Compound, Symmetry, System, Functional, Remark, Result, expt.
ThSi2-type YSi2, -, +0.5% equibiaxial strain in (001), HSE06 hybrid DFT, -, V/N 19.2 Å^3/atom, unstrained YSi2 (P6/mmm): volume = 17.71 Å³/atom (diffraction)
In4HgSeTe2, "P2/m, No. 10", 4 GPa, HSE06 hybrid DFT, "doubtful: differences from other cells or methods may come from unequal k-meshes, smearings or other settings", electronic DOS in a window of about ±0.2 eV centered on the Fermi energy 0.322 states/eV per atom, -
Mg2CdSnS4, R3m, -, r2SCAN meta-GGA, -, lowest q = 0 optical phonon frequency ν_opt (minus sign if imaginary) 56.83 1/cm, -
intermetallic CoNi5, "P4/mmm, No. 123", uniaxial strain ε = +1.6% along [110], HSE03, doubtful: the cell isn't fully relaxed, computed energy band gap 0.00 eV, -
ScLiSe2, P-3m1, -, MACE-MPA-0+D3(BJ) (machine-learned potential), -, lowest q = 0 optical phonon frequency ν_opt (minus sign if imaginary) 128.9 1/cm, -
Sn2Sb2Te5, "P-3m1, No. 164", -, DFT-LDA, without LO-TO splitting, highest Γ-point phonon frequency 161 1/cm, -
TaV3Ge2C2, "P3m1, No. 156", -, OFR2, -, electronic DOS in a window of about ±0.2 eV centered on the Fermi energy 0.529 states/eV per atom, -
zirconium carbide (Zr3C), "Immm, No. 71", with the lattice vectors of Ti3C, r2SCAN+rVV10, -, computed energy band gap 0.00 eV, -
intermetallic SrMgGa3, "I-4m2, No. 119", with the lattice vectors of SrMgAl3, HSE12, -, lowest q = 0 optical phonon frequency ν_opt (minus sign if imaginary) 87.73 1/cm, -
magnesium silicide (Mg2Si), "Fm-3m, No. 225", uniaxial strain ε = -1% along [111], DFT (PBEsol), without LO-TO splitting, highest Γ-point phonon frequency 293 1/cm, unstrained Mg2Si (Fm-3m): highest zone-centre phonon = 267 cm⁻¹ (at 300 K)
beryllium hydride (BeH2), "I-42d, No. 122", -, G0W0+BSE, -, binding energy E_bind of the lowest momentum-direct exciton 0.876 eV; lowest bright exciton energy 8.018 eV; 589 nm refractive index with excitonic contributions included 1.792, BeH2 (phase not stated): refractive index = 1.648 (at 589 nm)
intermetallic MnRu2Bi, "Fm-3m, No. 225", -, OFR2, -, magnetic moment 1.01 μB per atom, -
indium chromium nitride (In2CrN3), "C2/m, No. 12", -, DFT (PBEsol), -, average distance from the In site to its 6 nearest neighbors 2.271 Å, -
PdAuIn2, P-3m1, +1.5% biaxial strain in the (0001) plane, PET-OMat-S (machine-learned potential), -, strain energy per atom 2.907 meV per atom; direction-averaged in-plane stress σ_ip (positive for tension) 1.400 GPa, -
intermetallic Mg2PtZn, "P63/mmc, No. 194", -, SevenNet-0 (machine-learned potential), -, G_Hill 26.51 GPa; Hill-averaged Young's modulus 72.30 GPa; elastic stiffness constant C11 138.8 GPa; elastic stiffness constant C12 97.53 GPa; elastic stiffness constant C13 49.99 GPa; elastic stiffness constant C33 132.6 GPa, -
TiCu2Al3, P4/mmm, -, r2SCAN meta-GGA, -, phonon contribution to the basal-plane electrical resistivity at room temperature 16.32 μΩ·cm; phonon-limited electrical resistivity ρ_c at room temperature 17.40 μΩ·cm; electron-phonon coupling parameter 0.330; electronic mean free path ℓ at room temperature 8.459 nm, -
Ba2YO3F, P4/nmm, -, r2SCAN meta-GGA, -, electron effective mass 0.69 mₑ, -
SbSeCl, "P21/m, No. 11", -, rVV10, -, V/N 28.9 Å^3/atom, -
B19 NbPt, -, uniaxial strain ε = +0.8% along [001], HSE06 hybrid DFT, -, electronic DOS in a window of about ±0.2 eV centered on the Fermi energy 0.622 states/eV per atom; average Fermi velocity 4.970 10⁵ m/s; strain energy per atom 1.130 meV per atom; σ_uniaxial (tensile > 0) 2.564 GPa, -
intermetallic CuAl2, "Cmcm, No. 63", -, r2SCAN meta-GGA, -, electronic DOS in a window of about ±0.2 eV centered on the Fermi energy 0.332 states/eV per atom; ħω_p (directional average) 9.721 eV; directionally averaged resistivity–mean free path product 6.495 10⁻¹⁶ Ω m², -
Sc4GaC2Sb, "P-6m2, No. 187", -, r2SCAN+D3(BJ)-ATM+SOC, doubtful: it includes the strain energy of another functional's geometry, E_form -0.81 eV atom⁻¹, -
zirconium tantalum carbide (ZrTa3C4), "I4/mmm, No. 139", -, AM05, -, E_form -0.72 eV atom⁻¹, -
TaV2MoO6, R3, at 5 GPa, r2SCAN meta-GGA, doubtful, lattice parameter a 5.042 Å; c-axis length 14.63 Å; D_calc 7.343 g/cc; avg. NN distance r_NN 2.013 Å; shortest O nearest-neighbour distance 1.954 Å; longest O bond length in the first coordination shell 2.142 Å, -
strontium calcium oxide (SrCa3O4), "Pm-3m, No. 221", +1% equibiaxial strain in (001), PBEsol+D3(BJ), -, static k value 20.6, -